W8MoTa [P-1]
functional: DFT (r2SCAN)
V/N: 16.0 Å³ per atom

CuF3 [P6_322], -3% biaxial strain in the (10-10) plane
functional: BLYP+D3(BJ)
lowest optical phonon frequency at Γ (imaginary shown as negative): 144.5 cm^-1

Zn5CdS5Se [P3m1]
functional: DFT (PBEsol)
V/N: 20.6 Å³ per atom

InCuSn2 [P4/mmm]
functional: DFT (PBEsol)
C13: 60.34 GPa
C33: 60.74 GPa
C44: 11.46 GPa
Poisson's ratio from the Hill-averaged bulk and shear moduli: 0.460

In2Sr3As4 [C2/m]
functional: hybrid DFT (HSE06)
E_f: -0.94 eV per atom

AlIrRuHf [F-43m], -1% uniaxial strain along [111]
functional: DFT (PBEsol)
lowest optical phonon frequency at Γ (imaginary shown as negative): 173.4 cm^-1

Cu4CsS3 [P4/mmm]
functional: hybrid DFT (HSE06)
remark: doubtful: the average over energy may be far from the value at the Fermi level itself, and can even change the other way
near-Fermi-level density of states (DOS, window half-width ≈ 0.2 eV): 0.347 states/eV per atom

RhYLaGe [Amm2]
functional: hybrid DFT (HSE06)
remark: without LO-TO splitting
ω_max(Γ): 196 cm^-1

MgNiY2 [P4/mmm]
functional: DFT (LDA)
near-Fermi-level density of states (DOS, window half-width ≈ 0.2 eV): 0.711 states/eV per atom

BiInCsH [P3m1]
functional: r²SCAN+D3(BJ)-ATM
remark: doubtful: the gap is so narrow that the bands may be inverted
directionally averaged hole effective mass (harmonic mean): 0.068 m_e

NiRhMg4 [I422]
functional: HSE12s
lowest optical phonon frequency at Γ (imaginary shown as negative): 99.88 cm^-1

AgScBaS2Se [Cmcm], at 2 GPa
functional: DD-PBE0
calculated bandgap: 1.95 eV

ZnSb2 [Pna2_1]
functional: PBEsol+D3(BJ)
remark: doubtful: it includes the strain energy of another functional's geometry
E_f: 0.14 eV per atom

AuNiPt8 [P4/m]
functional: SCAN
remark: doubtful: it includes the strain energy of another functional's geometry
E_f: -0.03 eV per atom

Sc6O [P-31m], at 0.5 GPa
functional: hybrid DFT (HSE06)
near-Fermi-level density of states (DOS, window half-width ≈ 0.2 eV): 1.072 states/eV per atom

HfV5C3N3 [P3m1]
functional: AM05
near-Fermi-level density of states (DOS, window half-width ≈ 0.4 eV): 0.527 states/eV per atom

CuCsS [Cmcm], +2.4% uniaxial strain along [010], other dimensions held
functional: DFT (r2SCAN)
total (electronic + ionic) dielectric constant: 7.5

GaTa2C MAX phase, -1.2% biaxial strain in the (0001) plane
functional: DFT (PBEsol)
near-Fermi-level density of states (DOS, window half-width ≈ 0.2 eV): 0.365 states/eV per atom
E_strain: 3.914 meV atom⁻¹
average in-plane stress (σ_xx + σ_yy)/2 (tensile > 0): -3.963 GPa

ZnBa2O3 [Pnma]
functional: rigid-ion Morse (force field)
V/N: 17.0 Å³ per atom
lab value: ZnBa2O3 (C2/c): volume = 17.36 Å³/atom (diffraction)

PtK2S2 [Cmc2_1]
functional: N12
remark: doubtful
directionally averaged hole effective mass (harmonic mean): 2.085 m_e

CoGaGe [F-43m]
functional: hybrid DFT (HSE06)
near-Fermi-level density of states (DOS, window half-width ≈ 0.2 eV): 0.450 states/eV per atom
average Fermi velocity: 8.542 10⁵ m/s
Hill-averaged shear modulus G_H: 44.39 GPa
polycrystalline Young's modulus (Hill): 120.7 GPa
C11: 196.5 GPa
C12: 117.4 GPa

NbTiBa2O6 [Fm-3m], at 4 GPa
functional: MACE-MPA-0 (machine-learned potential)
V/N: 13.5 Å³ per atom

Sr3Sc2O6 [I4/mmm], +2.4% biaxial strain in the (001) plane, other dimensions held
functional: SevenNet-l3i5 (machine-learned potential)
E_strain: 12.75 meV atom⁻¹
average in-plane stress (σ_xx + σ_yy)/2 (tensile > 0): 5.226 GPa

TlTeS [P1], +2.25% biaxial strain in the (001) plane
functional: r²SCAN+SOC
E_strain: 1.977 meV atom⁻¹
average in-plane stress (σ_xx + σ_yy)/2 (tensile > 0): 0.443 GPa